Simulation summary

Q: What does r²SCAN+D3(BJ) give for Hf2TiSe6 (R-3)?
A: The volume is 24.1 Å³/atom.

Q: What does r²SCANh give for Cs3Au2Br (Immm) (at 4 GPa)?
A: The volume is 37.1 Å³/atom.

Q: What does vdW-DF2 give for AlLuY2O (P4/mmm)?
A: The volume is 22.0 Å³/atom.

Q: What does mBEEF give for CdSiPAs (I2_12_12_1)?
A: The volume is 22.5 Å³/atom.

Task: estimate the PBEsol result for Zn3MgSe3Te (P3m1).
Answer: volume 24.7 Å³/atom

Task: estimate the LDA result for Al5As3Se3 (Pmm2).
Answer: volume 23.3 Å³/atom

Q: What does WC give for ScAl2N3 (I-4m2) (at 5 GPa)?
A: The volume is 11.4 Å³/atom.

Q: What does r2SCAN give for Al3PSb2 (Imm2) (+4.5% (001) biaxial strain)?
A: The volume is 27.3 Å³/atom.

Task: estimate the PET-OMat-S+D3(BJ) (machine-learned potential) result for Ga3Pt2PdZr3Li3 (Imm2).
Answer: volume 15.3 Å³/atom

Q: What does PBEsol give for NiCo2Ge2 (R3m)?
A: The volume is 11.7 Å³/atom.

Q: What does optB88-vdW give for Al3Ga3TeSe2S3 (P31m)?
A: The volume is 24.7 Å³/atom.

Q: What does TM give for Sr4GeTeI2 (P2/m)?
A: The volume is 37.6 Å³/atom.

Q: What does LDA give for AlNbO4 (P2/c) (-1% biaxial strain in the (100) plane)?
A: The volume is 9.8 Å³/atom.

Q: What does PET-OMat-S (machine-learned potential) give for CoO (cobalt(II) oxide) (R3m)?
A: The volume is 12.3 Å³/atom.
Experiment gives CoO (Fm-3m) a volume of 9.65 Å³/atom (diffraction).

Task: estimate the LDA result for NbOI2 (niobium oxide diiodide) (C2) (remark: doubtful).
Answer: volume 25.8 Å³/atom

Task: estimate the r2SCAN result for Al3RhMg2 (R-3m).
Answer: volume 16.6 Å³/atom

Task: estimate the HSE06 result for CdSb2PbO6 (R3).
Answer: volume 16.9 Å³/atom

Task: estimate the rVV10 result for Sb2S2Se (R-3m).
Answer: volume 26.2 Å³/atom

Q: What does r²SCANh give for Al3NP2 (P-4m2)?
A: The volume is 16.4 Å³/atom.

Q: What does PBEsol give for SnZnCa (P6_3mc) (0.5 GPa)?
A: The volume is 22.6 Å³/atom.
When SnZnCa (P63mc) at ambient pressure is measured, the volume is 23.86 Å³/atom (diffraction).

Task: estimate the PET-MAD-S 1.6 (machine-learned potential) result for Zn3Li (P6_3/mmc).
Answer: volume 13.8 Å³/atom

Task: estimate the PET-OMAD-S (machine-learned potential) result for BiCuO2 (P63/mmc).
Answer: volume 17.0 Å³/atom

Q: What does PBEsol give for SrPtAs (I41md)?
A: The volume is 22.7 Å³/atom.

Task: estimate the PBEsol result for PdNiCo4Y6 (I4/mmm) (ε_[100] = -2.4%, uniaxial).
Answer: volume 18.4 Å³/atom